First-principles data

## Ag2O3 [Fdd2]
PBEsol results
lattice constant a: 10.44 Å
lattice constant b: 12.82 Å
lattice constant c: 3.684 Å
density: 7.105 g/cm³
mean distance to the nearest neighbour: 1.978 Å
shortest distance from Ag to its first shell of neighbours: 1.956 Å
lab value: a = 10.49, b = 12.869, c = 3.664 Å (diffraction, on the paper's own axes), density 7.084 g/cm³

## 6H-perovskite Ba3Ir2NiO9
PBE+U results
lattice constant a: 5.797 Å
lattice constant c: 14.33 Å
lab value: a = 5.764, c = 14.308 Å (6-layer polytype, single crystal, 301 K, single-crystal X-ray diffraction)

## W2S3Se [Cm], under uniaxial strain of -0.5% in the [010] direction
PBE+D3(BJ) results
lattice constant a: 12.43 Å
lattice constant b: 3.172 Å
lattice constant c: 11.04 Å
density: 8.373 g/cm³
mean distance to the nearest neighbour: 2.425 Å
shortest distance from Se to its first shell of neighbours: 2.529 Å

## KGdCr2O6 [P4/mmm], -3% (001) biaxial strain
PBE results
lattice constant a: 3.750 Å
lattice constant c: 7.677 Å
density: 6.098 g/cm³
mean distance to the nearest neighbour: 2.032 Å
shortest distance from Cr to its first shell of neighbours: 1.855 Å
longest distance from Cr to its first shell of neighbours: 1.983 Å